Calculated properties

Within GGA-PBE, scheelite SrWO4 (I41/a) is found to have an atomic volume of 15.2 Å3/atom.
Within HSE06@PBE, CdZnS2 (R3m, rhombohedral) is found to have a calculated lowest direct bandgap of 2.366 eV.
As measured, unstrained Ca (Fm-3m) has a volume of 43.63 Å³/atom (299 K, diffraction). Within PET-OMat-S (machine-learned potential), fcc Ca (Fm-3m) (+1% biaxial strain in the (111) plane) is found to have an atomic volume of 42.7 Å3/atom.
Measurements on ZrSiO4 (I41/amd) find a shear modulus of 109 GPa (zircon, single crystal, 298 K, isotropic average, nonmetamict), a Young's modulus of 210 GPa (zircon), a C11 of 423.7 GPa (zircon, single crystal) and a C12 of 70.3 GPa (zircon, single crystal, set iii of three). Within GGA-PBEsol, ZrSiO4 (I41/amd, tetragonal) is found to have a directional harmonic mean hole mass ⟨1/mh*⟩⁻¹ of 2.355 m0, a VRH shear modulus G of 101.6 GPa, a Young's modulus (Voigt–Reuss–Hill average) of 264.3 GPa, a C11 of 406.1 GPa and a C12 of 68.03 GPa.
Within GGA-PBEsol, CoRhAl3 (P3m1) is found to have a C33 of 305.3 GPa, a C44 of 67.33 GPa, an unscreened plasma energy averaged over polarisation directions of 5.148 eV, a free-carrier plasma energy in the ab plane of 5.357 eV, a c-axis unscreened plasma energy of 4.700 eV and an orientationally averaged ρλ figure of merit of 8.776 10⁻¹⁶ Ω m².
Within LDA, Tl2InGaSe4 (I-42m) (remark: doubtful: it includes the strain energy of another functional's geometry) is found to have an E_mix (ref. TlInSe2 and TlGaSe2, both I4/mcm) of 1.234 meV/atom.
Measurements on Mg (P63/mmc) find a = 3.21, c = 5.21 Å (cph) and a density of 1.74 g/cm³ (HCP, 298 K). Within GGA-PBEsol, hcp Mg is found to have a lattice parameter a of 3.176 angstrom, a c-axis lattice parameter of 5.144 angstrom, a density of 1.796 g/cm3, a mean nearest-neighbor separation of 3.159 angstrom and an average nearest-neighbor distance around Mg (CN = 12) of 3.167 angstrom.
Rb3AgBr4 (Pm-3m) was studied in GGA-PBEsol (remark: doubtful), where its directional harmonic mean hole mass ⟨1/mh*⟩⁻¹ equals 0.988 m0.
Within PET-OMAD-S (machine-learned potential), CaF2-type NiSi2 (under +3% shear between [001] and [110]) is found to have a lowest optical phonon frequency at Γ (imaginary shown as negative) of 300.9 1/cm.
hcp La (P63/mmc, hexagonal) ((10-10)-plane biaxial strain: -2.25%, cell clamped out of plane) was studied in r²SCAN, where its mean nearest-neighbor separation equals 3.654 angstrom, its distance from lanthanum to the closest atom in its first coordination shell equals 3.654 angstrom and its longest La–neighbour distance in the first coordination sphere equals 3.796 angstrom.
In experiments on unstrained C (diamond, Fd-3m), the electron mass is 0.386 m_e (single crystal, conductivity, time-resolved cyclotron resonance). C (Fd-3m, cubic) (-0.8% uniaxial deformation along [001]) was studied in GGA-PBEsol, where its electron effective mass m* equals 0.40 m0.
In the lab, RuTi (Pm-3m) shows a volume of 14.42 Å³/atom (diffraction). B2 RuTi (Pm-3m, cubic) was studied in r²SCAN, where its atomic volume equals 14.5 Å3/atom.